LaMg2Ni (Cmcm): theory against experiment

Volume
- lab: 22.75 Å³/atom (diffraction)
- calculated, PET-OMat-S (machine-learned potential): 22.27 Å³/atom
- calculated, r2SCAN+rVV10: 22.06 Å³/atom
- calculated, PBEsol: 21.57 Å³/atom
- calculated, r2SCAN: 22.31 Å³/atom
- calculated, PBE: 22.51 Å³/atom
- calculated, BEEF-vdW: 22.78 Å³/atom